1. trigonal TlGeSbCl6 (P312): r2SCAN V/N 32.0 Å³ per atom
2. cubic Cs2Se (Fm-3m): PBEsol V/N 47.7 Å³ per atom
3. trigonal Sb2Te3 (P-3m1): optB86b-vdW V/N 33.4 Å³ per atom; vs expt.: Sb2Te3 (R-3m): volume 31.24 Å³/atom (diffraction)
4. monoclinic ordered Ba0.5Sr0.5Bi5 (C2/m): PBEsol V/N 32.7 Å³ per atom
5. layered LiCoO2 (R-3m): SCAN+rVV10 V/N 7.9 Å³ per atom; vs expt.: volume 8.06 Å³/atom (diffraction)
6. tetragonal Ag2PdY3 (P4/mmm), under 1 GPa: r2SCAN-L V/N 22.8 Å³ per atom
7. cubic Pb5Sn3 (P-43m): PBEsol V/N 38.8 Å³ per atom
8. tetragonal Fe2Pt2Co (I4mm): r2SCAN V/N 13.3 Å³ per atom
9. orthorhombic CdCs2Br (Cmcm): optB88-vdW V/N 52.0 Å³ per atom
10. rhombohedral ZnCu3Y2 (R-3m): r2SCAN+SOC V/N 17.3 Å³ per atom
11. cubic Ag4PdCa (F-43m): SCAN+rVV10 V/N 18.7 Å³ per atom
12. tetragonal AlMgCa (P4/nmm), under 2 GPa: HSE06 V/N 25.1 Å³ per atom
13. Si2STe3 (Cm): LDA V/N 30.0 Å³ per atom
14. trigonal GaIn2N3 (P-3m1), under 5 GPa: r2SCAN V/N 11.3 Å³ per atom
15. trigonal Ta2BaO6 (P-31m), (11-20) plane strained biaxially by +3%: SevenNet-l3i5 (machine-learned potential) V/N 16.7 Å³ per atom
16. hexagonal TaS (P6_3/mmc): PBEsol V/N 15.0 Å³ per atom
17. orthorhombic SnSi2O6 (Ima2): r2SCAN V/N 14.8 Å³ per atom
18. tetragonal In4V2Hf (I4/mmm): PET-OMat-S (machine-learned potential) V/N 19.9 Å³ per atom
19. rhombohedral ordered CdS0.4Se0.4Te0.2 (R3m): r2SCAN V/N 22.8 Å³ per atom
20. triclinic ordered HfPtZn0.5Hg0.5 (P-1): PBEsol V/N 17.6 Å³ per atom
21. orthorhombic InCuSSe (I2_12_12_1), -2.25% strain applied along the [001] axis: LDA V/N 21.8 Å³ per atom
22. LaCu2SiAs (I4mm): BLYP V/N 19.2 Å³ per atom
23. tetragonal NiMgO2 (P4/mmm): LDA (remark: doubtful) V/N 8.6 Å³ per atom
24. monoclinic SbSeS (Cm): HSE06+D3(BJ) V/N 24.9 Å³ per atom
25. tetragonal ordered Sn0.75Ge0.25O2 (P-4m2), (110) plane strained biaxially by -2%: PET-OMat-S+D3(BJ) (machine-learned potential) V/N 12.9 Å³ per atom
26. Bi2SbAsSe2Te4 (Pm): r2SCAN+rVV10 V/N 31.1 Å³ per atom
27. orthorhombic TiLiNO (Pmmn): PBEsol V/N 9.0 Å³ per atom
28. InGaAl3Sb5 (Imm2): PET-MAD-S 1.6 (machine-learned potential) V/N 30.4 Å³ per atom
29. orthorhombic Sn2Cu5Ni (Amm2): r2SCAN V/N 13.7 Å³ per atom
30. hcp Rh (P63/mmc), at 4 GPa: r2SCAN+rVV10 V/N 13.5 Å³ per atom; vs expt.: Rh (Fm-3m) at ambient pressure: volume 13.75 Å³/atom (diffraction)
31. N (C2221), at 2 GPa: vdW-DF3-opt1 V/N 15.5 Å³ per atom
32. monoclinic ordered LaSe0.25S0.75At (Cm): PET-MAD-S 1.6+D3(BJ) (machine-learned potential) V/N 36.9 Å³ per atom